compound	space group	system	method	remark	result	measured
AlAgNaF6	C2	-	DFT-PBEsol	-	formation energy -2.52 eV per atom	-
FeB	Cmcm	(001)-plane biaxial strain: +2.4%	DFT (r2SCAN)	-	cell parameter a 2.976 Å; b-axis lattice constant 7.776 Å; cell parameter along the c axis 2.882 Å; density ρ 6.639 g/cc; mean distance to the closest neighbouring atom 1.965 Å; shortest Fe–X distance (X in the first shell) 2.162 Å	FeB (Cmcm): a = 2.951, b = 7.564, c = 2.953 Å (powder, X-ray diffraction, on the paper's own axes); unstrained FeB (Pnma): density 6.75 g/cm³
NaAg2BiBr3Cl3	P1	-	TM	doubtful: it includes the strain energy of another functional's geometry	formation energy -0.93 eV per atom	-
Cd2SrN2	P-3m1	-	SevenNet-0 (machine-learned potential)	-	G_VRH 35.59 GPa; E_VRH 92.05 GPa; elastic modulus C11 123.7 GPa; elastic modulus C12 48.59 GPa; elastic modulus C13 54.91 GPa; elastic modulus C33 104.6 GPa	-
Bi4MgO8	P-1	(001)-plane biaxial strain: +2%	DFT (r2SCAN)	-	volume 15.6 Å^3/atom	-
rock-salt BaTe	-	(001)-plane biaxial strain: -0.75%	DFT-PBEsol	-	calculated electronic band gap 1.37 eV	-
Cr2MnTe4	P-1	-	PET-OMat-S (machine-learned potential)	-	volume 25.0 Å^3/atom	-
AlY2Si2	Immm	(001)-plane biaxial strain: +0.5%	hybrid DFT (HSE06)	-	lowest zone-center optical phonon frequency (negative if imaginary) 140.4 cm⁻¹	-
W2B	I4/mcm	-	hybrid DFT (HSE06)	-	DOS near EF (about ±0.2 eV) 0.434 states/eV per atom	-
BiAgCa	P6_3mc	-	PET-OMat-S (machine-learned potential)	-	lowest zone-center optical phonon frequency (negative if imaginary) 52.00 cm⁻¹	-
Hg4CdSeTe4	R3m	-	SevenNet-l3i5 (machine-learned potential)	-	elastic modulus C44 10.15 GPa; Voigt-Reuss-Hill Poisson ratio ν_VRH 0.344; longitudinal sound velocity vl (polycrystalline) 2.674 km/s; S-wave velocity of the polycrystalline material 1.303 km/s; Debye temperature derived from elastic moduli 132.5 K	-
SnZn2Se4	I-4	pressurized to 6 GPa	DD-RSH-CAM	-	calculated direct band gap 2.125 eV	-
Y2Sc2CSn2	I4/mmm	-	hybrid DFT (HSE06)	-	calculated electronic band gap 0.00 eV	-
Mg2Cd3S5	R3m	at 2 GPa	DFT (r2SCAN)	-	volume 23.5 Å^3/atom	-
Al3Ga2InN6	P3m1	-	PET-OMat-S (machine-learned potential)	-	volume 11.9 Å^3/atom	-
PtCoSi	F-43m	on the lattice of PtPdSi	SCAN	-	net spin moment 0.31 μ_B/atom	-
AgCs5Cl4	I4/mmm	[001] axis strained uniaxially by +0.8%	PBEsol+D3(BJ)	-	volume 40.4 Å^3/atom	-
CdNaRbO2	C2/m	-	DFT (LDA)	-	volume 17.5 Å^3/atom	-
Sn2GePb5	Cmm2	(001)-plane biaxial strain: +2%	HSE03	-	volume 38.4 Å^3/atom	-
Al2Ga2InN5	I-4m2	-	DFT-PBEsol	-	static εr 10.6	-
In2Zn2ScLu3	I4mm	-	rev-vdW-DF2	doubtful: it includes the strain energy of another functional's geometry	energy relative to the composition-weighted average of Sc2ZnIn and Lu2ZnIn in their P4/mmm forms 2.338 meV atom⁻¹	-
YLaO3	P-6m2	-	DFT (r2SCAN)	-	formation energy -3.51 eV per atom	-
Hg6SeSTe4	C2	-	PET-OMAD-S (machine-learned potential)	-	formation energy -0.12 eV per atom	-
Pt2NbS6	C2/m	-	r²SCAN+rVV10	-	formation energy -0.67 eV per atom	-